Computed values

| formula | space group | case | method | remark | result | experiment |
|---|---|---|---|---|---|---|
| orthorhombic SrLaNaSTe2 | Cmcm, orthorhombic | - | PET-OMAD-S (machine-learned potential) | - | ΔH_f -1.48 eV/atom | - |
| tetragonal Pb2ZrO2Se2 | I4/mmm, tetragonal | - | SevenNet-0 (machine-learned potential) | without LO-TO splitting | highest optical phonon frequency at Γ 303 1/cm | - |
| Zr5Ni4Al | P4/m | +1.6% uniaxial strain along [110], other dimensions held | r²SCAN | - | nearest-neighbor distance averaged over all atoms 2.667 Å; shortest Ni nearest-neighbour distance 2.580 Å; longest Ni bond length in the first coordination shell 2.907 Å | - |
| NbMoS4 | - | sheet | HSE06 | - | theoretical band-gap energy 0.00 eV | - |
| BaBiSbB2O7 | R3 | - | MACE-MPA-0 (machine-learned potential) | - | ΔH_f -2.19 eV/atom | - |
| BaLaCuS2Se | Cmcm | - | vdW-DF2 | - | theoretical band-gap energy 1.47 eV | - |
| cubic Ti4Co3IrSb4 | P-43m, cubic | - | PBEsol | doubtful: two programs disagree under PBEsol | 589 nm refractive index 5.855; extinction coefficient κ (λ = 589 nm) 3.786 | - |
| orthorhombic NbCoNiCu | Pmmm, orthorhombic | - | r²SCAN | - | bulk modulus K 213 GPa | - |
| tetragonal Nb2TiMo | P4/mmm, tetragonal | -0.5% uniaxial strain parallel to [001] | r²SCAN | - | electronic density of states near the Fermi level (within about 0.2 eV) 1.280 states/eV per atom; Fermi-surface average of v_F 3.991 10⁵ m/s; ΔE vs. the undeformed cell 0.433 meV atom⁻¹; tension-positive uniaxial stress -0.734 GPa | - |
| monoclinic Zn2Sb2O7 | C2/m, monoclinic | - | HSE06 | - | theoretical direct gap E_g,dir 3.614 eV; harmonic mean of the directional hole effective masses 2.740 m_e | - |
| rhombohedral ordered Sc0.5Ga0.5N | R-3m, rhombohedral | - | SevenNet-0 (machine-learned potential) | - | ΔH_f -0.99 eV/atom | - |
| rhombohedral BeHg6Te7 | R3, rhombohedral | - | r²SCAN | - | atomic volume 33.3 A^3/atom | - |
| La4SbAs2Te | P2/m | - | PET-MAD-S 1.6 (machine-learned potential) | - | atomic volume 32.0 A^3/atom | - |
| tetragonal chromium monotelluride | I-4m2, tetragonal | - | optB86b-vdW | not the ground state | net magnetization 0.00 μB/atom | CrTe (P63/mmc): saturation moment per atom 1.2 μB (extrapolated to 0 K) |
| RhCu4Ag4 | I4/mmm | - | r²SCAN | - | a-axis lattice constant 8.026 Å; length of lattice vector c 4.007 Å; density 10.15 g/cc; nearest-neighbor distance averaged over all atoms 2.601 Å | - |
| KTaO3 | Cmmm | - | r²SCAN | - | atomic volume 13.4 A^3/atom | KTaO3 (Pm-3m): volume 12.69 Å³/atom (298 K, diffraction) |